## Sr2PdH4 (Pnma)
r²SCANh results
calculated band-gap energy: 2.63 eV

## KCuPdO2 (Imma)
HSE results
calculated band-gap energy: 2.70 eV

## Pt4Se3Cl2 (C2/c)
HSE results
calculated band-gap energy: 1.57 eV

## cryolite-type Na3YF6 (P21/c)
HSE results
calculated band-gap energy: 8.88 eV

## CaHf3S6F2 (R-3m)
HSE results
calculated band-gap energy: 2.03 eV

## KYBe4N4 (P4/mcc)
HSE results
calculated band-gap energy: 3.38 eV

## LiLaTi2O6 (R32)
HSE results
calculated band-gap energy: 3.79 eV

## NbNiGa (Cmcm)
r²SCAN results
calculated band-gap energy: 0.00 eV

## SBr2 (I-42d)
HSE results
calculated band-gap energy: 2.82 eV

## TiRe2Al (Fm-3m)
r²SCAN results
calculated band-gap energy: 0.00 eV

## Mn4WN5 (I-4)
r²SCAN results
calculated band-gap energy: 0.00 eV

## SbSeI (R-3m)
HSE results
calculated band-gap energy: 1.29 eV
measured: SbSeI (SbSI type, Pnma): band gap = 1.61 eV

## RbPbBr3 (Pnma)
DD-RSH-CAM with spin-orbit coupling results
calculated band-gap energy: 4.16 eV

## KAsSeS (Cm)
DD-r²SCANH with spin-orbit coupling results
calculated band-gap energy: 1.01 eV

## Cs4Au3F13 (C2)
GGA-PBEsol results
calculated band-gap energy: 1.91 eV

## CdFeS2 (R-3m)
HSE results
calculated band-gap energy: 1.67 eV

## open-framework Si (Si24) (Cmcm)
HSE results
calculated band-gap energy: 1.02 eV
measured: band gap = 1.3 eV (Si24, orthorhombic, direct, approximate value)

## YAgSe2 (I41/amd)
HSEsol results
calculated band-gap energy: 1.28 eV

## LiOsWO6 (R3)
HSE results
calculated band-gap energy: 0.72 eV

## AgO (P21/c)
r²SCANh results
calculated band-gap energy: 0.79 eV
measured: band gap = 1.1 eV (upper end of a quoted experimental range)

## Li2HgGeSe4 (Pmn21)
HSE results
calculated band-gap energy: 2.05 eV
measured: band gap = 2.27 eV (orthorhombic)

## BaCrS2 (P4/nmm)
HSE results
calculated band-gap energy: 1.10 eV

## LiBC (P63/mmc)
HSE results
calculated band-gap energy: 1.62 eV

## InSe (C2/m)
HSE results
calculated band-gap energy: 1.22 eV
measured: InSe (rhombohedral, R3m): band gap = 1.32 eV (indirect)